Computed values

Ca(OH)Cl in No. 186
functional: r²SCAN
volume: 15.9 Å³ per atom

Ca12Al14O33 in I-4
functional: r²SCAN
volume: 14.5 Å³ per atom

SrPtF6 in P-31c
functional: r²SCAN
volume: 15.7 Å³ per atom

CsMnHP$_3$O$_{10}$ in No. 5
functional: r2SCAN+U
volume: 14.7 Å³ per atom
measured: volume 14.49 Å³/atom (diffraction)

FeTi$_3$S$_6$ in No. 163
functional: r²SCAN
volume: 18.0 Å³ per atom

FeGa$_2$Se$_4$ in No. 82
functional: r²SCAN
volume: 24.4 Å³ per atom

Sc$_2$C in No. 164
functional: r²SCAN
volume: 18.1 Å³ per atom

Cu2MgSnTe4 in I-4
functional: r2SCAN+rVV10
volume: 29.5 Å³ per atom

SrLaGa3O7 in Cmm2
functional: r²SCAN
volume: 14.4 Å³ per atom

Zr$_3$Cu in No. 123
functional: r²SCAN
volume: 20.2 Å³ per atom

Ba$_7$Pt(BO$_3$)$_6$ in No. 148
functional: r²SCAN
volume: 14.7 Å³ per atom

CdSbS$_2$Br in No. 12
functional: r²SCAN
volume: 25.3 Å³ per atom
measured: volume 24.56 Å³/atom (293 K, diffraction)

LiAuF$_4$ in No. 15
functional: r²SCAN
volume: 12.8 Å³ per atom
measured: volume 12.22 Å³/atom (diffraction)

NaAg$_3$O$_2$ in No. 72
functional: r²SCAN
volume: 15.8 Å³ per atom
measured: volume 16.00 Å³/atom (diffraction)

Al$_2$TiBr$_8$ in No. 58
functional: r2SCAN+U+rVV10
volume: 30.6 Å³ per atom

Sr$_2$LaFe$_3$O$_9$ in No. 164
functional: r2SCAN+U
volume: 11.6 Å³ per atom

cubic CuSe$_2$
functional: r²SCAN
volume: 19.2 Å³ per atom
measured: CuSe2 (Pnnm): volume 19.43 Å³/atom (diffraction)

PTeO5 in Pnma
functional: r²SCAN
volume: 13.0 Å³ per atom

TaS$_2$ in No. 194
functional: r2SCAN+rVV10
volume: 21.3 Å³ per atom
measured: volume 19.18 Å³/atom (diffraction)

Sr$_5$BiNi$_2$O$_{10}$ in No. 139
functional: r²SCAN
volume: 13.7 Å³ per atom

ordered Ba$_{0.5}$Ca$_{0.5}$TiN$_2$ in No. 99
functional: r²SCAN
volume: 14.8 Å³ per atom

CsMnCl$_3$ in No. 166
functional: r2SCAN+U+rVV10
volume: 27.5 Å³ per atom
measured: volume 27.94 Å³/atom (diffraction)

Ba$_2$Sr(BO$_3$)$_2$ in No. 12
functional: r²SCAN
volume: 14.7 Å³ per atom

Ca$_2$BiCrO$_6$ in No. 36
functional: r2SCAN+U
volume: 14.5 Å³ per atom

RhAs$_3$ in No. 204
functional: r²SCAN
volume: 19.2 Å³ per atom
measured: volume 18.86 Å³/atom (diffraction)

Bi$_3$NbO$_7$ in No. 2
functional: r²SCAN
volume: 14.9 Å³ per atom

orthorhombic SrBi$_2$Nb$_2$O$_9$
functional: r²SCAN
volume: 13.9 Å³ per atom
measured: volume 13.53 Å³/atom (diffraction)

Y$_2$GeO$_5$ in No. 62
functional: r²SCAN
volume: 13.1 Å³ per atom
measured: Y2GeO5 (C2/c): volume 14.09 Å³/atom (300 K, diffraction)

Cu2MnCr3Se8 in R-3m
functional: r²SCAN
volume: 20.0 Å³ per atom

Pb$_3$Mg$_3$(TeO$_6$)(PO$_4$)$_2$ in No. 150
functional: r²SCAN
volume: 13.9 Å³ per atom
measured: volume 13.88 Å³/atom (296 K, diffraction)

Yb$_2$AlSi$_2$ in No. 127
functional: r²SCAN
volume: 19.9 Å³ per atom
measured: volume 19.34 Å³/atom (diffraction)

Nb$_4$Co$_5$As$_5$ in No. 82
functional: r²SCAN
volume: 15.8 Å³ per atom